Calculated properties

Experiment gives Ba3MgO9Sb2 (P63/mmc) a volume of 14.21 Å³/atom (diffraction). According to r2SCAN meta-GGA, Ba3MgO9Sb2 [P6_3/mmc, no. 194] has an average volume per atom of 14 Å3/atom.
At the the Wannier-Mott model (on r2SCAN's masses and permittivity) level, Al2S2Se2Zn [C2, no. 5] (remark: by the Wannier-Mott model) shows a calculated binding energy of the exciton associated with the optical gap of 0.10 eV.
At the r2SCAN meta-GGA level, Ga7GeNi2Y2 [Amm2, no. 38] shows an average volume per atom of 17 Å3/atom.
As measured, SiP (Cmc21) has a formation enthalpy of -15 kcal/mol. According to the RPA on formation and cohesion (on r2SCAN's orbitals), orthorhombic silicon phosphide has a RPA cohesive energy of 4.09 eV per atom and a compound formation energy from RPA total energies of -0.18 eV per atom.
According to HSE06 hybrid DFT, CuPN2 [I-42d] has a calculated electronic band gap of 3.3 eV.
At the a photovoltaic cell's simulation (drift-diffusion, with HSE06's gap and AMSET on r2SCAN's bands) level, GaInS2Se [Cmc2_1, no. 36] shows a PCE under the lamp of 3.26 %, a fill factor under lamp illumination of 82 %, an I_sc per watt of incident lamp light of 29 mA/W and an open-circuit voltage (V_OC) under the lamp of 1.36 V.
At the r2SCAN meta-GGA level, orthorhombic Ag3Sn shows a magnetization M of 0.0 μB/atom.
At the r2SCAN+rVV10 level, BiInLi2 [Fm-3m, no. 225] shows a modulus of rigidity of 24 GPa and a Young's modulus E of 58 GPa.
According to r2SCAN meta-GGA, AlCr3 [R-3m, no. 166] has an average volume per atom of 13 Å3/atom.
At the r2SCAN meta-GGA level, GaVO4 [P-1] shows a formation enthalpy of -2.3 eV per atom.
At the r2SCAN+U level, Ruddlesden-Popper Fe2O6Sr3 shows a largest atom-resolved magnetic moment of 3.73 μB, a magnetisation μ_0M of 0.00 T and a min(E_non-FM) − E_FM of -203 meV per magnetic atom.
At the r2SCAN meta-GGA level, GeInO3 [P-31m, no. 162] shows a density of 5.36 g/cm³, a formation energy with respect to competing phases of 82 meV atom⁻¹ and a cohesion energy of 4.63 eV per atom.
According to r2SCAN meta-GGA, Ti3Zn [Pm-3m] has a formation enthalpy of -0.1 eV per atom.
According to r2SCAN meta-GGA, InNaS2 [R-3m, no. 166] has a formation enthalpy of -1.1 eV per atom.
At the r2SCAN meta-GGA level, a Co2Ge3Sm3(010) slab [Cmcm, no. 63] shows a surface energy σ of 0.8 J/m2.
At the HSE06 hybrid DFT level, CaO3 [P-421m] shows a calculated smallest valence-to-conduction band separation at the same k-point of 4.99 eV, a density of 3.347 g/cm³ and a formation energy with respect to competing phases of 237 meV atom⁻¹.
According to G₀W₀@r2SCAN, C6N6O3 [P6_3/m, no. 176] has a calculated lowest direct G₀W₀ quasiparticle gap including SOC of 7.08 eV and a lowest direct bandgap relative to the fundamental bandgap (one-shot GW with spin-orbit interaction) of 0.03 eV.
In the lab, HfSi (Pnma) shows a formation enthalpy of -34 kcal/mol (298 K, listed as formation energy). According to r2SCAN meta-GGA, FeB-type hafnium monosilicide has a formation enthalpy of -0.9 eV per atom.
According to r2SCAN meta-GGA, an Ag6F12Mn(21-31) slab [R-3, no. 148] has an electron work function of 6.5 eV.
According to r2SCAN+rVV10, a PRhS(100) slab [P2_13, no. 198] has an ionisation energy of 5.3 eV.
According to r2SCAN meta-GGA, CeGe2PdPt [P4/nmm, no. 129] has a largest atom-resolved magnetic moment of 0.96 μB, a magnetisation μ_0M of 0.00 T, a magnitude of the spin polarization at the Fermi level of 0.00 % and a min(E_non-FM) − E_FM of -6 meV per magnetic atom.
According to GW (G₀W₀@HSE06), InGeSe [R-3m] has a calculated electronic band gap of 1.0 eV.
At the r2SCAN meta-GGA level, Si3As4 [P-43m] shows a density of 4.22 g/cm³, a formation energy with respect to competing phases of 68 meV atom⁻¹ and a cohesion energy of 3.69 eV per atom.
In the lab, Cr2Zr (phase not stated) shows a density of 6.8 g/cm³. At the r2SCAN meta-GGA level, Cr2Zr [Cmcm, no. 63] shows a density of 6.50 g/cm³, a formation energy with respect to competing phases of 127 meV atom⁻¹, a cohesion energy of 4.09 eV per atom and a total density of states (TDOS) at E_F of 0.75 per eV per atom.